Simulation summary

rev-vdW-DF2 run on trigonal ordered Hf0.5Ti0.5Br3 (space group P-31m, No. 162), +4.5% isotropic strain within the (11-20) plane (remark: doubtful: the k-mesh, or the interpolation on it, may be too coarse) finished: maximum spin magnetic moment on a single atom = 0.554 Bohr magnetons
HSE06 run on tetragonal ordered MnSe0.2Te0.8 (space group I-4m2, No. 119), opposite spins on successive (100) layers finished: maximum spin magnetic moment on a single atom = 4.480 Bohr magnetons
LDA run on rhombohedral Y2MnZrS6 (yttrium manganese zirconium sulfide) (space group R3, No. 146), 120° spin spiral finished: maximum spin magnetic moment on a single atom = 4.165 Bohr magnetons, energy difference ΔE with respect to the FM-initialised solution = -24.66 meV per Mn atom
LAK run on monoclinic CsTiSe2 (cesium titanium selenide) (space group C2/c, No. 15) finished: maximum spin magnetic moment on a single atom = 0.889 Bohr magnetons
optB86b-vdW run on C12H11Cl3CoN6 (space group P-1), at 0.5 GPa finished: maximum spin magnetic moment on a single atom = 2.406 Bohr magnetons
LDA (VWN) run on tetragonal CsMnSb (cesium manganese antimonide) (space group P4/nmm, No. 129) finished: maximum spin magnetic moment on a single atom = 3.698 Bohr magnetons; vs lab value: ordered moment 4.31 μB (for Mn, at 10 K, by neutron diffraction)
r2SCAN run on monoclinic BaVAs2O8 (space group C2/m, No. 12) finished: maximum spin magnetic moment on a single atom = 0.991 Bohr magnetons
HISS run on cubic intermetallic CrGa (space group Fd-3m, No. 227), keeping the CrAl lattice finished: maximum spin magnetic moment on a single atom = 4.018 Bohr magnetons
TASK run on trigonal NaBaVF6 (sodium barium vanadium fluoride) (space group P312, No. 149), -0.5% isotropic strain within the (0001) plane finished: maximum spin magnetic moment on a single atom = 1.970 Bohr magnetons
HSE06 run on rhombohedral MnTiH6 (manganese titanium hydride) (space group R-3m, No. 166) finished: maximum spin magnetic moment on a single atom = 3.433 Bohr magnetons
HSE06 run on MgCrF5 (space group C2/c), spins parallel finished: maximum spin magnetic moment on a single atom = 2.853 Bohr magnetons
HSE06 run on monoclinic VNi2S6 (vanadium nickel sulfide) (space group C2/m, No. 12) finished: maximum spin magnetic moment on a single atom = 1.038 Bohr magnetons